First-principles data

GLLB-SC run on Zn3S2Se (No. 156), (0001) biaxial strain, ε = +3% finished: calculated smallest direct gap = 2.532 eV
optB88-vdW run on Ni finished: elastic constant C12 = 161.9 GPa, elastic constant C44 = 121.4 GPa, largest spin moment on one atom = 0.613 μB [measured: C12 = 147.3 GPa (fcc), C44 = 131.7 GPa (0 K), ordered moment = 0.6 μB (fcc, for Ni, 0 K, neutron diffraction)]
PET-OMat-S (machine-learned potential) run on Pb2TiMnO6 (No. 123) (remark: without LO-TO splitting) finished: top optical phonon = 625 cm⁻¹
PBEsol run on ordered Ga0.125Al0.875As (No. 12), -2.25% axial strain along [100] at fixed cross-section finished: calculated band gap = 0.00 eV
r²SCAN run on KLiTa2O6 (R32) finished: lowest optical phonon at the zone centre (negative if imaginary) = -164.1 cm⁻¹
HSE06+D3(BJ) run on GeAsSe, nanosheet, +2% in-plane biaxial strain finished: electron affinity = 3.63 eV
PBEsol run on Ag2CuSn (No. 6) finished: lattice constant a = 5.045 Å, lattice constant b = 4.582 Å, lattice constant c = 5.818 Å, density = 9.832 g/cm³, mean distance to the nearest neighbour = 2.764 Å, β of the conventional cell = 91.41 °
PBE run on MoSbBr (P-6m2) finished: density of states within about 0.2 eV of the Fermi level = 1.062 states/eV per atom
r²SCAN run on CoCu (P-6m2), on the lattice of CoPd finished: density of states within about 0.2 eV of the Fermi level = 0.599 states/eV per atom, mean Fermi velocity = 4.664 10⁵ m/s, spin polarisation near the Fermi level = -48.12 %, largest spin moment on one atom = 1.992 μB
PBEsol run on Ba2SrTi3O9 (No. 38), (001)-plane biaxial strain: +1.6%, cell clamped out of plane finished: mean distance to the nearest neighbour = 2.068 Å, shortest distance from Ti to its first shell of neighbours = 1.863 Å, longest distance from Ti to its first shell of neighbours = 2.163 Å
SevenNet-0 (machine-learned potential) run on MoAlB3 (No. 8) finished: bulk modulus = 204 GPa
PBE run on CdO (Fm-3m), at 16 GPa finished: calculated band gap = 0.00 eV [measured: CdO (Fm-3m) at ambient pressure: optical gap = 2.1 eV (mostly optical gaps, may exceed electronic gap)]
LDA run on ordered Hf0.5Zr0.5S2, nanosheet, uniaxial strain ε_xx = +2.4%, x ∥ shortest lattice vector finished: calculated smallest direct gap = 1.073 eV
GFN1-xTB (tight binding) run on Ti4CN3 (No. 12), (001) biaxial strain, ε = +0.75% finished: volume = 9.4 Å³ per atom
HSE06 run on W2S3Se, sheet, +1% uniaxial strain in its plane, at right angles to a shortest lattice vector, other dimensions held finished: calculated band gap = 2.37 eV
PBE run on HfZr2N3 (No. 10), (001) biaxial strain, ε = -0.75% finished: density of states within about 0.4 eV of the Fermi level = 0.316 states/eV per atom, energy relative to the unstrained cell = 1.849 meV/atom, mean in-plane stress, positive in tension = -3.333 GPa
MACE-MPA-0 (machine-learned potential) run on ordered W0.5Mo0.5O3 (No. 103), (001) biaxial strain, ε = -2.4% finished: energy relative to the unstrained cell = 8.444 meV/atom, mean in-plane stress, positive in tension = -4.087 GPa
GLLB-SC run on ordered Mg0.5Zn0.5S0.5Se0.5 (No. 156) finished: calculated smallest direct gap = 3.442 eV
LDA run on In2GaAs3 (No. 44) finished: volume = 25.7 Å³ per atom
MACE-MPA-0 (machine-learned potential) run on NbC (No. 187), same cell size and shape as NbN finished: shear modulus (Hill average) = 75.68 GPa, Young's modulus (Hill average) = 215.6 GPa, elastic constant C11 = 576.2 GPa, elastic constant C12 = 432.9 GPa, elastic constant C13 = 380.7 GPa, elastic constant C33 = 751.7 GPa [measured: unstrained NbC (Fm-3m): shear modulus = 182 GPa, Young's modulus = 580 GPa]
PET-OMAD-S (machine-learned potential) run on ordered Sn0.25Si0.75 (No. 160), (0001) biaxial strain, ε = +1.5% finished: energy relative to the unstrained cell = 4.686 meV/atom, mean in-plane stress, positive in tension = 2.086 GPa
r²SCAN run on PbGe (No. 216) finished: density of states within about 0.2 eV of the Fermi level = 0.136 states/eV per atom
rev-vdW-DF2 run on In5Al2N7 (No. 5) finished: mean electron mass = 0.08 electron masses
MACE-MPA-0 (machine-learned potential) run on LaLuO3 (No. 156), (0001)-plane biaxial strain: +1.6%, cell clamped out of plane finished: lowest optical phonon at the zone centre (negative if imaginary) = 76.99 cm⁻¹